Computed values

- Hf4Al2CN [P-3m1, #164], +0.5% biaxial strain in the (0001) plane: DFT (PBEsol) a 3.220 Å, length of lattice vector c 14.16 Å, density ρ 10.37 g/cc, average nearest-neighbor distance ⟨dNN⟩ 2.411 Å, shortest Al–X distance (X in the first shell) 2.940 Å, largest Al–ligand distance in the first coordination shell 3.220 Å
- ZrVTe8 [P422]: DFT (PBEsol) a 6.432 Å, length of lattice vector c 6.891 Å, density ρ 6.774 g/cc, average nearest-neighbor distance ⟨dNN⟩ 2.827 Å, shortest Te–X distance (X in the first shell) 2.815 Å, largest Te–ligand distance in the first coordination shell 2.936 Å
- B11 TiAg: DFT (PBEsol) a 2.872 Å, length of lattice vector c 8.040 Å, density ρ 7.800 g/cc, average nearest-neighbor distance ⟨dNN⟩ 2.819 Å, shortest Ti–X distance (X in the first shell) 2.766 Å, largest Ti–ligand distance in the first coordination shell 2.893 Å [expt.: a = 4.11 Å (tP4)]
- Mg10TlIn [C2]: DFT (r2SCAN) a 10.83 Å, unit-cell edge length b 5.506 Å, length of lattice vector c 9.508 Å, density ρ 3.462 g/cc, average nearest-neighbor distance ⟨dNN⟩ 3.132 Å, angle β between the conventional lattice vectors a and c 107.9 deg
- RbSO2F (rubidium fluorosulfite) [P2_1/m, #11]: DFT (PBEsol) a 4.727 Å, unit-cell edge length b 5.928 Å, length of lattice vector c 7.114 Å, density ρ 2.931 g/cc, average nearest-neighbor distance ⟨dNN⟩ 1.832 Å, angle β between the conventional lattice vectors a and c 106.7 deg [expt.: a = 7.175, b = 5.859, c = 4.842 Å (on the paper's own axes)]
- YSc [P-6m2], -1.2% biaxial strain in the (0001) plane: DFT (PBEsol) a 3.405 Å, length of lattice vector c 5.364 Å, density ρ 4.128 g/cc, average nearest-neighbor distance ⟨dNN⟩ 3.325 Å, shortest Y–X distance (X in the first shell) 3.325 Å, largest Y–ligand distance in the first coordination shell 3.405 Å
- CoAu2Ag [C2/m, #12]: DFT (PBEsol) a 9.128 Å, unit-cell edge length b 2.769 Å, length of lattice vector c 4.987 Å, density ρ 15.04 g/cc, average nearest-neighbor distance ⟨dNN⟩ 2.699 Å, angle β between the conventional lattice vectors a and c 100.7 deg
- NaLaSn2O6 [I-42m, #121], +1% biaxial strain in the (110) plane: DFT (PBEsol) a 5.612 Å, length of lattice vector c 8.284 Å, density ρ 6.305 g/cc, average nearest-neighbor distance ⟨dNN⟩ 2.150 Å, shortest Na–X distance (X in the first shell) 2.598 Å, largest Na–ligand distance in the first coordination shell 2.806 Å